r²SCAN+U predicts that Cd1 Cu2 O4 (No. 141) has a density ρ of 5.90 g cm⁻³ and a formation energy ΔEcp relative to the most competing phases of 71 meV/atom.
Boltzmann equation in r²SCAN+U predicts that Fe14 O15 (No. 2) (remark: without scattering by spins) has a r2SCAN+U Boltzmann-transport phonon thermal conductivity anisotropy factor (highest/lowest direction) at T = 300 K of 1.13, a κ_lat along the lowest-conductivity axis (T = 300 K, BTE, r²SCAN+U) of 5.37 W/(m K), a directionally averaged κL at 300 K (BTE, r2SCAN+U) of 5.69 W/(m K) and an orientationally averaged lattice contribution to the thermal conductivity for a crystallite size of 50 nm at 300 K (DFT+U, r2SCAN functional) of 3.5 W/(m K).
Boltzmann equation in r²SCAN predicts that AlSiP (R3m) has an off-diagonal share of the lattice thermal conductivity at 300 K from r2SCAN Boltzmann transport of 0.12 %, a ratio of maximum to minimum directional lattice thermal conductivity at 300 K from the Boltzmann transport equation with the r2SCAN functional of 1.31, a lowest principal lattice thermal conductivity at 300 K from the phonon Boltzmann equation with r2SCAN force constants of 68.81 W/(m K), an average frequency-normalised phonon linewidth at 300 K (Boltzmann transport, r2SCAN) of 0.30 %, a r2SCAN BTE lattice thermal conductivity at 300 K, averaged over x, y and z of 83.01 W/(m K) and a direction-averaged κL (r2SCAN, 300 K, 20 nm grains) of 11.98 W/(m K).
HSE06 gives Cu1 S3 Sc1 Sr1 (No. 63) a calculated smallest valence-to-conduction band separation at the same k-point of 2.16 eV, a density ρ of 4.03 g cm⁻³ and a formation energy ΔEcp relative to the most competing phases of -38 meV/atom.
r²SCAN with independent particles and HSE06's gap predicts that hexagonal gadolinium indate has an Abbe number Vd of 28.7, a spread in the absorption edge across light polarizations of 0.21 eV, an ion-clamped dielectric constant within the independent-particle approximation (IPA) of 3.91, a photovoltaic efficiency limit for an absorber thickness of 30 nm of 0.027 % and an α(589 nm) of 0.00 per μm.
r2SCAN gives Ir2 Ni1 (No. 71) a compression modulus of 330 GPa.
r2SCAN predicts that the (111) surface of YPd2Ge (Pnma) has a WF of 3.8 eV.
r²SCAN+rVV10 gives the (113) Ba2 Ga1 Te5 Y1 surface (No. 36) a surface energy per unit area of 0.5 J m-2.
AMSET without the carriers' screening of phonons (r²SCAN's bands fitted to HSE06's, with spin-orbit coupling) predicts that As1 Cu1 Sr1 (No. 194) has a p-type carrier mobility at 300 K computed with AMSET of 280 cm² V⁻¹ s⁻¹, an AMSET power factor S²σ at optimal hole doping at 300 K of 7.8 μW/(cm K²), a thermoelectric power from AMSET for 10¹⁹ holes/cm³ at 300 K of 146 μV/K, a figure of merit zT at 300 K and optimal hole doping, using an assumed value of κl of 0.15, a hole drift mobility along the second-best axis at T = 300 K from AMSET of 387 cm² V⁻¹ s⁻¹ and an intrinsic hole–polar-phonon scattering rate at 300 K of 31.9 per ps.
r²SCAN+U predicts that CuMnVO4 (Cmcm) has a heat of formation of -1.9 eV per atom.
Measurements on La4 O12 Ti3 (R-3) find a volume of 12.33 Å³/atom (diffraction). r²SCAN+rVV10 predicts that La4 O12 Ti3 (No. 148) has a volume per atom of 12 A^3/atom.
r2SCAN gives Cu2HgSnTe4 (I-42m) a heat of formation of -0.2 eV per atom.